DFT results

DFT (PBEsol) gives cubic antiperovskite lithium oxide chloride a wavenumber of the lowest-lying optical phonon at the Brillouin zone centre (negative if imaginary) of 151.3 cm-1.

WC gives monoclinic ordered Cd0.75Zn0.25Te0.5Se0.5 (Pm) a calculated band gap Eg of 0.31 eV.

DFT (PBEsol) gives rhombohedral ScInO3 (R3c) (at the lattice parameters of InGaO3) (remark: without LO-TO splitting) a highest phonon wavenumber at q = 0 (without LO–TO splitting) of 715 cm-1.

AM05 gives cubic niobium(IV) telluride (Pa-3) a DOS within ~0.4 eV of EF of 1.310 states/eV per atom.

HSE06@PBE gives tetragonal Pb2CaCl6 (I4/mmm) a calculated band gap Eg of 3.72 eV.

DFT (r2SCAN) predicts that orthorhombic Pb3ZrTi2O9 (Cmmm) (remark: doubtful) has a direction-averaged hole mass mh (harmonic mean) of 0.514 m₀.

SCAN predicts that monoclinic W3NbSe2Te6 (Pm) has a calculated band gap Eg of 0.00 eV.

DFT (PBEsol) predicts that CuAu-I ordered In0.5Ga0.5As (P-4m2) has an atomic volume of 25.4 Å^3/atom.

DFT (PBE) gives tetragonal Ba2SnTiO6 (P4/mmm) ((110) plane strained biaxially by +1%, remaining dimensions unchanged) (remark: doubtful) a direction-averaged hole mass mh (harmonic mean) of 1.311 m₀.

DFT (PBE) predicts that monoclinic InGa3Al2N6 (Cm) (+0.5% (001) biaxial strain) has a longest In–neighbour distance in the first coordination sphere of 2.158 Å and a (001) out-of-plane strain of -0.366 %.

rigid-ion Morse (force field) predicts that theta-aluminum(III) oxide (C2/m) has an atomic volume of 8.9 Å^3/atom. Experimentally, it has a volume of 9.37 Å³/atom (diffraction).

hybrid DFT (HSE06) predicts that CdZnSeTe (P3m1) (+2.25% biaxial strain in the (11-20) plane, other dimensions held) has a calculated direct band gap of 1.320 eV.

GFN1-xTB (tight binding) gives Ga2AsP (Cm) (+2% uniaxial strain along [001], other dimensions held) a strain energy of 3.702 meV/atom and a uniaxial stress (+ tensile, − compressive) of 2.497 GPa.

hybrid DFT (HSE06) predicts that an atomically thin sheet of ReNbS2Te2 (strained +3.6% along both in-plane axes) (remark: doubtful) has an electron affinity of 3.87 eV.

DFT (LDA) predicts that trigonal ordered Si0.5Ge0.25Sn0.25 (P3m1) (-3% axial strain in the [11-20] direction) has a DOS within ~0.2 eV of EF of 0.097 states/eV per atom, a strain energy of 7.309 meV/atom and a uniaxial stress (+ tensile, − compressive) of -3.368 GPa.

DFT (r2SCAN) predicts that AuAg12In3 (Pmmm) (+1.6% uniaxial strain along [010], other dimensions held) has a calculated band gap Eg of 0.00 eV.

r²SCAN+D3(BJ)+SOC predicts that trigonal Ta2WSi3C6 (P3m1) has a DOS within ~0.4 eV of EF of 0.312 states/eV per atom.

DFT (PBEsol) predicts that monoclinic ZnY6SiN8 (Pm) has a ρ_calc of 4.952 g/cm3, an average nearest-neighbor distance ⟨dNN⟩ of 2.112 Å, an a of 7.130 Å, a cell parameter along the b axis of 3.678 Å, a unit-cell edge length c of 9.451 Å and a ∠(a, c) of the conventional cell of 90.69 degrees.

DFT (r2SCAN) gives tetragonal In2GaP3 (I-4m2) a wavenumber of the lowest-lying optical phonon at the Brillouin zone centre (negative if imaginary) of 66.76 cm-1.

DFT (r2SCAN) predicts that Be3ZnO4 (Amm2) has a direction-averaged hole mass mh (harmonic mean) of 1.387 m₀.

HSE06@PBE predicts that monoclinic ordered Sn0.5Ge0.5Si2N4 (Pm) has a calculated band gap Eg of 4.02 eV.

MACE-MPA-0 (machine-learned potential) gives rhombohedral ordered Mg0.5Zn0.5O (R-3m) (uniaxially strained by +1% along [11-20], zero transverse strain) a wavenumber of the lowest-lying optical phonon at the Brillouin zone centre (negative if imaginary) of 101.2 cm-1.

SevenNet-l3i5 (machine-learned potential) gives monoclinic CsRbLi4Cl6 (C2/m) ((001) plane strained biaxially by +1%, remaining dimensions unchanged) a strain energy of 0.785 meV/atom and an average in-plane stress (σxx + σyy)/2 (tensile > 0) of 0.499 GPa.

DFT (PBEsol) gives trigonal ordered Sc0.25Al0.75N (P3m1) (at a pressure of 8 GPa) a calculated direct band gap of 2.987 eV.

r²SCAN+D3(BJ) gives monoclinic ordered SnS1.5Se0.5 (Cm) an a of 24.98 Å, a cell parameter along the b axis of 3.702 Å, a unit-cell edge length c of 6.404 Å, a ρ_calc of 4.787 g/cm3, an average nearest-neighbor distance ⟨dNN⟩ of 2.593 Å and a ∠(a, c) of the conventional cell of 104.8 degrees.

CHGNet 0.3.0 (machine-learned potential) predicts that hexagonal chromium(III) nitride (P-6m2) (+2.25% shear, axes [1-100] and [11-20]) has a strain energy of 0.855 meV/atom and a shear stress τ of 1.595 GPa.

WC gives Ba2N (R-3m) a DOS within ~0.2 eV of EF of 0.668 states/eV per atom and an average vF of 2.806 10⁵ m/s.

DFT (PBEsol) gives cubic technetium mononitride (Pm-3m) a DOS within ~0.2 eV of EF of 0.637 states/eV per atom.

DFT (PBE) gives triclinic ordered Hf0.75Zr0.25O2 (P1) ((001) plane strained biaxially by +1.5%, remaining dimensions unchanged) a direction-averaged hole mass mh (harmonic mean) of 1.836 m₀, a strain energy of 7.557 meV/atom and an average in-plane stress (σxx + σyy)/2 (tensile > 0) of 7.378 GPa.

r²SCAN0 gives orthorhombic RuAl2 (Fddd) a calculated band gap Eg of 1.35 eV. Measurements on it find a band gap of 0.3 eV (polycrystal, 95% dense, Arrhenius fit of resistivity above 500 K).

DFT (PBEsol) predicts that a sheet of Ge2SbAlS5 (+0.8% biaxial strain in its plane) has a calculated direct band gap of 0.749 eV.

PET-OMat-S (machine-learned potential) predicts that hexagonal Hf5Ge3 (P63/mcm) has an atomic volume of 19.2 Å^3/atom.